r2SCAN predicts that tetragonal YZr2N3 [I4/mmm, #139] (-1% (001) biaxial strain) has a strain normal to the (001) plane of 0.463 %.
PBEsol predicts that NaMnCl3 [R-3] (+3% biaxial strain in the (11-20) plane) has a largest spin moment on one atom of 4.445 μB, an energy relative to the unstrained cell of 5.288 meV/atom and a mean in-plane stress, positive in tension of 1.205 GPa.
PBEsol predicts that stannite Cu2HgGeTe4 (at the lattice parameters of Cu2HgSnTe4) has a lowest optical phonon at the zone centre (negative if imaginary) of 39.72 cm⁻¹.
LDA predicts that 6H-PbI2 has a volume of 39.1 Å³ per atom. Experiment gives it a volume of 41.84 Å³/atom (diffraction).
r2SCAN gives rhombohedral Pb3SnSTe3 [R3m, #160] (uniaxial strain ε = +2% along [0001]) an energy relative to the unstrained cell of 0.739 meV/atom and a uniaxial stress, positive in tension of 0.425 GPa.
HISS predicts that Cu2ZnSnSe4 [I-42m] (-1% biaxial strain in the (110) plane) has a volume of 22.8 Å³ per atom. In experiments on unstrained Cu2ZnSnSe4 (I-42m), the volume is 22.93 Å³/atom (diffraction).
HSE06+D3(BJ) gives monoclinic Sn2O3 [C2/m, #12] (+2% (001) biaxial strain) (remark: without LO-TO splitting) a highest zone-center phonon of 695 cm⁻¹.
MACE-MPA-0 (machine-learned potential) predicts that hexagonal Mg2RuAl [P63/mmc, #194] has a volume of 18.0 Å³ per atom.